Calculated properties

CaHgOS in P63mc, +1.6% biaxial strain in the (0001) plane, other dimensions held
functional: GGA-PBEsol
remark: without LO-TO splitting
maximum zone-center phonon frequency (no LO-TO splitting): 496 cm⁻¹

Pb2SSe in R-3m
functional: GGA-PBEsol
cell volume per atom: 27 Å^3/atom

Bi3SbTe6, sheet, +2% uniaxial strain along a shortest lattice vector, other dimensions held
functional: r²SCAN
average nearest-neighbour interatomic distance: 3.066 angstrom
vertical distance between the top and bottom atoms: 7.444 angstrom
minimum distance from Te to its nearest neighbors: 2.943 angstrom
longest Te–neighbour distance in the first coordination sphere: 3.312 angstrom

O3PbRu in Pm-3m, No. 221
functional: MACE-MPA-0 (machine-learned potential)
min. optical phonon freq. at Γ (imag. as negative): -52.18 cm⁻¹

Si (elemental silicon)
functional: PET-OMAD-S (machine-learned potential)
empirical Vickers hardness estimate: 7.661 GPa
v_L (polycrystal): 8.176 km s⁻¹
polycrystalline transverse sound velocity: 4.671 km s⁻¹
Θ_D (elastic): 568.8 K
experimental value: Knoop hardness = 1150 kgf/mm², or 11.28 GPa (cubic, 298 K), longitudinal speed of sound = 9.04 km/s, transverse speed of sound = 5.35 km/s (298 K, isotropic average from elastic moduli), Debye temperature = 640 K

C3Ta2Ti in P-3m1, No. 164
functional: GGA-PBE
enthalpy of formation: -0.8 eV/atom

wurtzite indium monoantimonide, ε_[11-20] = +2.4%, uniaxial
functional: GGA-PBE
remark: without LO-TO splitting
maximum zone-center phonon frequency (no LO-TO splitting): 165 cm⁻¹
experimental value: unstrained InSb (F-43m): highest zone-centre phonon = 179.5 cm⁻¹ (300 K, THz-TDS and far-FTIR reflectivity)

InGaAlN3 in P63mc
functional: GGA-PBEsol
electron effective mass m*: 0.14 m_0

FeMnNi in Fmm2, No. 42
functional: PET-OMat-S (machine-learned potential)
enthalpy of formation: 0.0 eV/atom

F4H3K in R-3c, No. 167, ε_[1-100] = +3%, uniaxial
functional: GGA-PBE
remark: doubtful
direction-averaged hole mass m_h (harmonic mean): 8.422 m_0

AlLa3 in Pm-3m, No. 221, keeping the La3In lattice
functional: MACE-MPA-0 (machine-learned potential)
G_VRH: 20.56 GPa
E_Hill: 50.40 GPa
C11: 53.02 GPa
C12: 19.45 GPa
C44: 23.54 GPa
ν_VRH: 0.226

As2AuIn in P4/mmm, No. 123
functional: LDA+SOC
D(E) averaged from about 0.2 eV below to about 0.2 eV above E_F: 0.491 states/eV per atom
Fermi velocity averaged over the Fermi surface: 8.402 10⁵ m/s

BrHf2PSi2 in P4mm, No. 99
functional: GGA-PBE
C44: 76.86 GPa

chalcopyrite copper indium selenide, +1% (001) biaxial strain, out-of-plane dimension fixed
functional: GGA-PBEsol
E(ε) − E(0): 1.796 meV/atom
direction-averaged in-plane stress σ_ip (positive for tension): 1.277 GPa

fcc Fe in Fm-3m
functional: MACE-MPA-0 (machine-learned potential)
remark: not the ground state
v_L (polycrystal): 4.269 km s⁻¹
polycrystalline transverse sound velocity: 2.897 km s⁻¹
Θ_D (elastic): 432.4 K
experimental value: Fe (Im-3m): longitudinal speed of sound = 5.85 km/s (plate (bulk) velocity), transverse speed of sound = 3230 m/s (from measured elastic properties), Debye temperature = 453 K (calorimetric, fit to whole heat capacity curve)

ordered PbS0.2Te0.8 in I4/mmm, No. 139, ε_biax = +2% in the (001) plane
functional: GGA-PBEsol
cell volume per atom: 33 Å^3/atom